Sc4AlInN6 (C2)
functional: PBE
computed band gap: 1.08 eV

stannous sulfide(010) surface (Pnma), 6.0 Å slab
functional: PBE0@PBE
computed band gap: 1.72 eV
observed: bulk SnS (Pnma): band gap 1.07 eV

InGa2As3 (Cmc2_1)
functional: HSE06@PBE
computed band gap: 0.87 eV

Sn3S4Se2 (Cm)
functional: HSE06@PBE
computed band gap: 1.55 eV

BaS (P63/mmc)
functional: PBEsol
computed band gap: 2.26 eV
observed: BaS (rock salt, Fm-3m): band gap 3.78 eV (indirect)

Pd3Zn(0001) surface (P6_3/mmc), 6.8 Å slab
functional: PBEsol
computed band gap: 0.00 eV

Si6SnGe5 (P31m)
functional: PBE0
computed band gap: 1.55 eV

chalcopyrite copper indium ditelluride(110) surface, 8.7 Å slab
functional: HSE06
computed band gap: 1.56 eV
observed: bulk CuInTe2 (I-42d): band gap 0.95 eV

indium monoantimonide, thin film exposing the (110) face, around 12 Å in thickness
functional: HSE06@PBE
computed band gap: 0.90 eV

chalcopyrite BeSiN2 (I-42d)
functional: RPBE
computed band gap: 3.59 eV

NaHg2, thin film exposing the (10-10) face, thickness of about 14 Å, with substitution of the outermost Hg by In
functional: PBE
computed band gap: 0.00 eV

ordered Cs0.25K0.75(110) surface (P4/mmm), 15.1 Å slab
functional: PBEsol
computed band gap: 0.00 eV

Co2GeSi (P21), (100) surface, 13.5 Å film
functional: PBEsol
computed band gap: 0.00 eV

ordered MoS1.5Se0.5 (P2_1/m), nanosheet, layer number N = 1
functional: r2SCAN
computed band gap: 1.73 eV
observed: MoS1.5Se0.5 (alloy, P63/mmc): optical gap 1.79 eV (1 layer, photoluminescence)

Ta2NbGe4Si2 (C222)
functional: PBE
computed band gap: 0.00 eV

sphalerite zinc telluride
functional: HSE06@PBE
computed band gap: 1.95 eV
observed: band gap 2.26 eV